We ran r2SCAN on YSi (yttrium monosilicide) [Pnma] and found that its average volume per atom is 22.6 A^3/atom.

We ran r2SCAN on TiSi (titanium monosilicide) [P6̄m2] and found that its average volume per atom is 18.0 A^3/atom.

When Ac2CdSe4 [Fd-3m] is calculated with r2SCAN, the electronic dielectric constant is 5.83.

We ran r2SCAN on BaF₆LiRh [P312] and found that its max. k_t² is 0.0 %, its maximum longitudinal piezoelectric strain coefficient is 2.7 pC/N, its maximum longitudinal piezoelectric constant e33 is 0.01 C/m², its largest transverse piezoelectric stress coefficient e31,f of a film clamped in plane is 0.14 C/m², its g33,max is 39.4 mV m/N and its highest thin-film figure of merit for energy harvesting (e31,f²/ε) is 0.3 GPa.

When LaRhH3 [Cmcm] is calculated with r2SCAN, the net magnetization is 0.00 μB per atom.

When SnS₂ (tin(IV) sulfide) [P3̄1c] is calculated with r2SCAN+rVV10, the average volume per atom is 24.4 A^3/atom.

When LiTaPt2 [I4/mmm] is calculated with r2SCAN, the mass per unit volume is 16.23 g/cm³, the ΔE vs. competing phases is 21 meV per atom, the cohesive energy (E_coh) is 5.92 eV/atom and the density of states at the Fermi energy is 0.13 per eV per atom.

When ZnBe4Se5 [R3m] (temperature: 300, bands: hse06, carriers: holes, doping: 19) is calculated with strained cells' levels (r2SCAN, without spin-orbit coupling), the hole deformation potential Ξh is 3.9 eV.

When CuPSe3 [P-31m] (element: Cu) is calculated with PET-OMAD, harmonic, on a structure that the potential relaxed and DFT didn't, the single-axis rms vibrational amplitude of copper at 298 K with a machine learning interatomic potential is 0.155 angstrom.

We ran r2SCAN on IrPTh [I4₁md] and found that its average volume per atom is 20.1 A^3/atom.

When ArAs₂ [P6₃/mmc] is calculated with r2SCAN+D4, the formation energy per atom is 0.00 eV/atom.

When KCuS [Pnma] is calculated with r2SCAN, the electronic dielectric constant is 3.69, the lowest zone-center optical phonon frequency is 25 cm⁻¹, the highest Γ-point phonon frequency including LO–TO splitting is 428 cm⁻¹ and the mean wavenumber of the polar vibrational modes is 90 cm⁻¹.

When TiZn₇ [Fm3̄m] is calculated with r2SCAN (remark: the magnetic order is undecided), the maximum local magnetic moment is 0.23 μB, the volume magnetization μ0M is 0.03 T, the unsigned degree of spin polarisation at EF is 37 % and the lowest energy among non-FM spin configurations, referenced to FM is 2 meV per magnetic atom.

We ran r2SCAN on La₂O₂Te (lanthanum oxytelluride) [I4/mmm] and found that its formation energy per atom is -3.31 eV/atom.

We ran r2SCAN on Cs₂NaO₄P [P2₁/m] (temperature: 300) and found that its four-phonon (4ph) share of scattering among the phonons responsible for heat transport at 300 K from the Peierls–Boltzmann equation in r2SCAN is 18 % and its mean free path above which phonons carry half of the heat at 300 K (Boltzmann transport, r²SCAN) is 14.1 nm.

We ran r2SCAN on ZnGeO₃ (zinc metagermanate) [R3̄c] and found that its CBM effective mass is 0.25 m_0.

We ran r2SCAN on ZrVSb [P-3m1] and found that its mass per unit volume is 7.50 g/cm³, its ΔE vs. competing phases is 152 meV per atom, its cohesive energy (E_coh) is 4.73 eV/atom and its density of states at the Fermi energy is 0.48 per eV per atom.

We ran r2SCAN on InBO3 [Pnnm] and found that its formation energy per atom is -2.21 eV/atom.

In experiments on Re2Y (P63/mmc), the formation enthalpy is -32.45 kcal/mol (298 K). We ran r2SCAN on MgZn2-type Re₂Y and found that its formation energy per atom is -0.23 eV/atom.

When CdSc2S4 [Fd-3m] is calculated with HSE06, the formation energy per atom is -1.78 eV/atom.

We ran r2SCAN, of the electrons alone, at long wavelengths on Pb₃S₄Sb₂Te₂ [R3̄m] and found that its birefringence is 0.522 and its refractive index is 4.221.

When AlBa₄Si₃ [C2/m] (pH: 7) is calculated with a Pourbaix diagram (r2SCAN, with tabulated energies of ions and oxides), the Gibbs free energy relative to the stable Pourbaix phases at 1.23 V and pH 7 is 7.85 eV/atom, the fraction of atoms, not counting oxygen and hydrogen, that pass into solution or the gas phase at pH 7 and a potential of 1.23 V is 75 % and the volume of O-bearing solid corrosion products normalized to the volume of material consumed (pH 7, 1.23 V) is 0.3.

We ran r2SCAN+rVV10 on SbSnTe [P3̄m1] and found that its formation energy per atom is 0.03 eV/atom.

We ran r2SCAN on SrZn [Pnma] and found that its average volume per atom is 31.4 A^3/atom.

When AlNaO6Si2 (jadeite, C2/c) is measured, the formation enthalpy is -3021 kJ/mol (298 K). We ran r2SCAN on AlNaO₆Si₂ [P4₃2₁2] and found that its formation energy per atom is -2.98 eV/atom.

Experiment gives As2Te3 (C2/m) a volume of 28.35 Å³/atom (300 K, diffraction). When beta-arsenic tritelluride [R3̄m] is calculated with r2SCAN, the average volume per atom is 29.5 A^3/atom.

When BaCdTi2O6 [R3] is calculated with r2SCANh, the average volume per atom is 12.1 A^3/atom.

We ran r2SCAN on CrH₄V [P4/mmm] and found that its frequency of the highest optical mode at q = 0 neglecting LO–TO splitting is 1353 cm⁻¹, its min. optical phonon freq. is 235 cm⁻¹ and its frequency ω for in-phase motion of hydrogen and its periodic copies is 1189 cm⁻¹.

When CsKLiGaF6 [F-43m] is calculated with PBEsol, the electronic dielectric constant is 2.35, the lowest zone-center optical phonon frequency is 93 cm⁻¹, the highest Γ-point phonon frequency including LO–TO splitting is 481 cm⁻¹ and the mean wavenumber of the polar vibrational modes is 110 cm⁻¹.

We ran r2SCAN+rVV10 on TlAsO3 [R-3] and found that its average volume per atom is 15.6 A^3/atom.

We ran PBEsol on BaCu₂Si [R3̄m] and found that its average volume per atom is 20.6 A^3/atom.

When NaCu2TaS4 [P-42m] is calculated with r2SCAN+rVV10, the average volume per atom is 23.6 A^3/atom.